Calculated properties

DFT-HSE06 predicts that CrVO4-type PVO₄ (up-down-up-down spin configuration) has a maximum local spin moment of 1.867 μB. Experiment gives PVO4 (Cmcm) an ordered moment of 0.8 μB (for V, at 2 K, by neutron diffraction, on a powder). MVS gives Br (Immm) a density of states N(E) averaged over approximately E_F ± 0.2 eV of 0.545 states/eV per atom and a mean Fermi velocity ⟨v_F⟩ of 8.508 10⁵ m/s. rev-vdW-DF2 gives TaAlSi (P3₁12, #151) an enthalpy of formation of -0.33 eV/atom. DFT-PBEsol gives Ba₂SrRuO₆ (R-3, #148) a density of states N(E) averaged over approximately E_F ± 0.2 eV of 0.554 states/eV per atom, a DOS spin polarization near E_F of 90.07 % and a maximum local spin moment of 1.237 μB. DFT-HSE06 gives K₂SrZn₂Se₃S (P1, #1) an a-axis length of 4.163 Å, a unit cell dimension b of 8.382 Å, a lattice parameter c of 8.443 Å, a density ρ of 3.643 g/cm3 and an average nearest-neighbor distance of 2.709 Å. vdW-DF2 gives Cs2U2O7 (C2/m) a volume of 21.3 Å3/atom. DFT-PBEsol predicts that Ga6AlBN4As4 (P1) (+3% biaxial strain in the (001) plane) has a computed electronic band gap of 0.00 eV. HSE06+D3 predicts that Be₂F₃I (Cm, #8) (under uniaxial strain of +1.5% in the [010] direction) has a computed electronic band gap of 6.03 eV. HSE06+D3 gives VNO₂F₆ (Cmmm, #65) an a-axis length of 7.081 Å, a unit cell dimension b of 6.737 Å, a lattice parameter c of 5.464 Å, a density ρ of 2.688 g/cm3, an average nearest-neighbor distance of 1.578 Å and a smallest first-neighbour distance of nitrogen of 1.122 Å. DFT-HSE06 predicts that P3Cl14Br (I4/m) (-3% uniaxial strain along [110]) has a computed direct gap E_g,dir of 2.890 eV. MN12-SX predicts that Pb₂Sc₂O₅ (P4/mmm, #123) has a computed electronic band gap of 1.83 eV. MACE-MPA-0 (machine-learned potential) gives Ni4Cu3 (I4/mmm) a Voigt–Reuss–Hill shear modulus of 71.13 GPa, a Young's modulus (Voigt–Reuss–Hill average) of 186.7 GPa, a C11 of 293.9 GPa, a C12 of 60.41 GPa, a C13 of 136.4 GPa and a C33 of 240.1 GPa. rev-vdW-DF2 gives tetragonal bismuth oxybromide (-4.5% (001) biaxial strain) an electron effective mass of 0.35 mₑ. DFT-HSE06 gives MnAl₄ (I4/m, #87) (remark: doubtful; without LO-TO splitting) a highest optical phonon frequency at Γ of 291 cm-1. r²SCAN+rVV10 gives SnIn₂Se₄ (R3m, #160) (10% unlike-species pairs, R3m ordering) an enthalpy of formation of -0.58 eV/atom. r²SCAN-L gives Ta3Nb2C5 (Immm) a computed electronic band gap of 0.00 eV. PET-OMAD-S+D3(BJ) (machine-learned potential) gives LaH₂Cl (R-3m, #166) an enthalpy of formation of -1.12 eV/atom. r²SCAN+rVV10 gives SnWSSe₃ (Pm, #6) a volume of 23.6 Å3/atom. DFT-PBE predicts that Mg4TbNi4Al4 (I4/mmm) has a volume of 15.9 Å3/atom. PBEsol+SOC predicts that Ti₂Mn₄Al₃ (P-3m1, #164) has a magnetic moment of 0.33 μB/atom. DSH predicts that C6H3Cl2NO2 (P21/m) (at 6 GPa) has a computed direct gap E_g,dir of 4.101 eV. rev-vdW-DF2 predicts that AuAgBr₅ (C2/m, #12) (+1.6% biaxial strain in (100), no Poisson relaxation) has a density of states N(E) averaged over approximately E_F ± 0.2 eV of 0.481 states/eV per atom, an energy relative to the unstrained structure of 2.554 meV atom⁻¹ and a mean in-plane stress (negative in compression) of 0.847 GPa. DFT-r2SCAN predicts that Cu₂HgSiSeTe₃ (Cm, #8) (+3% (100) biaxial strain) has a volume of 27.7 Å3/atom. PET-OMat-S+D3(BJ) (machine-learned potential) gives Hg4SSe3 (Pmm2) a volume of 28.6 Å3/atom.